{"compound": "rhombohedral Ga6AlSb7", "space_group": "R3m", "method": "PBEsol", "remark": "without LO-TO splitting", "ω_max(Γ) [1/cm]": 321}
{"compound": "rhombohedral ordered InAs0.4Sb0.6", "space_group": "R3m", "method": "MACE-MPA-0 (machine-learned potential)", "remark": "without LO-TO splitting", "ω_max(Γ) [1/cm]": 196}
{"compound": "trigonal Ge3C", "space_group": "P-3m1", "method": "GFN1-xTB (tight binding)", "remark": "without LO-TO splitting", "ω_max(Γ) [1/cm]": 920}
{"compound": "trigonal GeSi10C", "space_group": "P3m1", "system": "(0001) in-plane biaxial strain of -1%", "method": "r²SCAN", "remark": "without LO-TO splitting", "ω_max(Γ) [1/cm]": 737}
{"compound": "tetragonal Ca2Ni3P4", "space_group": "P-4m2", "method": "PBEsol", "remark": "without LO-TO splitting", "ω_max(Γ) [1/cm]": 389}
{"compound": "rhombohedral ordered Cd0.75Zn0.25S0.25Te0.75", "space_group": "R3m", "system": "(11-20) in-plane biaxial strain of -1.5%", "method": "PBEsol", "remark": "without LO-TO splitting", "ω_max(Γ) [1/cm]": 274}
{"compound": "In2Ga2AlSb5", "space_group": "R3m", "method": "PBEsol", "remark": "without LO-TO splitting", "ω_max(Γ) [1/cm]": 311}
{"compound": "tetragonal BeMg3Te4", "space_group": "I-42m", "method": "MACE-MPA-0 (machine-learned potential)", "remark": "without LO-TO splitting", "ω_max(Γ) [1/cm]": 438}
{"compound": "tetragonal strontium magnesium fluoride", "space_group": "I41/a", "method": "HISS", "remark": "without LO-TO splitting", "ω_max(Γ) [1/cm]": 523}
{"compound": "monoclinic Cu2CdSnSe3Te", "space_group": "Cm", "method": "r²SCAN", "remark": "without LO-TO splitting", "ω_max(Γ) [1/cm]": 220}
{"compound": "Ti2V3Fe", "space_group": "R-3m", "method": "HSE06", "remark": "without LO-TO splitting", "ω_max(Γ) [1/cm]": 410}
{"compound": "orthorhombic ordered In0.5Ga0.5P0.5Sb0.5", "space_group": "Pmn21", "method": "PBEsol", "remark": "without LO-TO splitting", "ω_max(Γ) [1/cm]": 338}
{"compound": "Ag2Se", "space_group": "P212121", "method": "PET-OMAD-S (machine-learned potential)", "remark": "without LO-TO splitting", "ω_max(Γ) [1/cm]": 186}
{"compound": "LiCu2BiS4", "space_group": "I-42m", "system": "+1.5% biaxial strain in the (001) plane", "method": "PET-MAD-S 1.6 (machine-learned potential)", "remark": "without LO-TO splitting", "ω_max(Γ) [1/cm]": 369}
{"compound": "tetragonal CaCo2SiSn", "space_group": "I4mm", "method": "HSE06", "remark": "without LO-TO splitting", "ω_max(Γ) [1/cm]": 407}
{"compound": "hexagonal delafossite ScCuO2", "system": "ε_[0001] = -1%, uniaxial", "method": "r²SCAN", "remark": "without LO-TO splitting", "ω_max(Γ) [1/cm]": 761}
{"compound": "monoclinic ordered CuGaS0.5Te1.5", "space_group": "C2", "method": "HSE06", "remark": "without LO-TO splitting", "ω_max(Γ) [1/cm]": 311}
{"compound": "hexagonal Sr4Ta2O9", "space_group": "P63/m", "method": "HSE06", "remark": "without LO-TO splitting", "ω_max(Γ) [1/cm]": 824}
{"compound": "wadsleyite (Mg2SiO4)", "space_group": "Imma", "method": "rigid-ion Morse (force field)", "remark": "without LO-TO splitting", "ω_max(Γ) [1/cm]": 906, "observed": "Mg2SiO4 (spinel, Fd-3m): highest zone-centre phonon 837 cm⁻¹ (powder, micro-Raman)"}
{"compound": "tetragonal GdCuMnGe2", "space_group": "I-4m2", "system": "(100) in-plane biaxial strain of -2.4%", "method": "r²SCAN", "remark": "without LO-TO splitting", "ω_max(Γ) [1/cm]": 279}
{"compound": "orthorhombic Hf2GeTiO8", "space_group": "Cmmm", "method": "PBEsol", "remark": "without LO-TO splitting", "ω_max(Γ) [1/cm]": 799}
{"compound": "1T-hafnium disulphide", "space_group": "P-3m1", "method": "r2SCAN+D3(BJ)", "remark": "without LO-TO splitting", "ω_max(Γ) [1/cm]": 336, "observed": "highest zone-centre phonon 337.4 cm⁻¹ (1T, single crystal, 300 K, Raman scattering)"}
{"compound": "MoCu2", "space_group": "I4/mmm", "method": "BEEF-vdW", "remark": "without LO-TO splitting", "ω_max(Γ) [1/cm]": 214}
{"compound": "rhombohedral BaAl2TiO6", "space_group": "R-3", "method": "r²SCAN", "remark": "without LO-TO splitting", "ω_max(Γ) [1/cm]": 674}